Q: What does PET-OMAD-S (machine-learned potential) give for As1 Ga6 N1 P4 [#156]?
A: The modulus of rigidity (Hill average) is 42.02 GPa, the Young's modulus (Voigt–Reuss–Hill average) is 107.8 GPa, the single-crystal elastic constant C11 is 140.4 GPa, the single-crystal elastic constant C12 is 58.12 GPa, the single-crystal elastic constant C13 is 43.96 GPa and the single-crystal elastic constant C33 is 171.7 GPa.

Task: estimate the r2SCAN+rVV10 result for barium aluminum tantalate [#225].
Answer: computed minimum direct band gap 4.149 eV

Task: estimate the HSE06+D3(BJ) result for hafnium diselenide [#166].
Answer: computed minimum direct band gap 2.212 eV
Experimentally, HfSe2 (1T, P-3m1) has a smallest direct gap of 2.02 eV (reflectivity).

Q: What does DFT (PBEsol) give for HfCo3B [Pm-3m]?
A: The cell volume per atom is 11.1 Å³ per atom.

Task: estimate the DFT (PBEsol) result for Cu1 In1 Sn1 [#216].
Answer: E_form -0.03 eV atom⁻¹

Task: estimate the DFT (PBEsol) result for Ag1 Ca1 Pd1 [#74].
Answer: E_form -0.51 eV atom⁻¹

Q: What does MACE-MPA-0 (machine-learned potential) give for Ca1 O3 Ta1 [#74]?
A: The E_form is -2.98 eV atom⁻¹.

Task: estimate the r2SCAN+D3(BJ) result for W2S [P4/nmm] (remark: without LO-TO splitting).
Answer: top zone-centre optical mode 299 cm^-1

Q: What does r2SCAN meta-GGA give for Al2 Ge1 Mn2 [#164]?
A: The total magnetic moment per atom is 1.03 μB per atom.

Task: estimate the r2SCAN meta-GGA result for Cd3 Mg3 Se2 Te4 [#156] (under biaxial strain of +0.5% in the (0001) plane).
Answer: cell volume per atom 32.2 Å³ per atom

Q: What does r2SCAN meta-GGA give for B4 V3 Zr1 [#25]?
A: The D(E) averaged from about 0.2 eV below to about 0.2 eV above EF is 0.308 states/eV per atom.

Task: estimate the mBEEF result for cadmium gallate [#111] (under biaxial strain of +1.2% in the (001) plane).
Answer: strain energy Es 7.311 meV atom⁻¹ and mean in-plane normal stress in the tension-positive convention 2.226 GPa

Task: estimate the DFT (PBEsol) result for zinc cyanamide [#122] (remark: without LO-TO splitting).
Answer: top zone-centre optical mode 2090 cm^-1

Task: estimate the HSE06 hybrid DFT result for Ca2 O2 Se1 Te1 Zn2 [#156].
Answer: computed band gap 1.85 eV

Task: estimate the PET-MAD-S 1.6 (machine-learned potential) result for As2 Ga3 In1 P1 Sb1 [#6].
Answer: lowest ω_opt(Γ) (< 0 if imaginary) 46.43 cm^-1

Q: What does PET-OMAD-S (machine-learned potential) give for Pb4CdSTe4 [R-3m] (+0.8% biaxial strain in the (0001) plane) (remark: without LO-TO splitting)?
A: The top zone-centre optical mode is 176 cm^-1.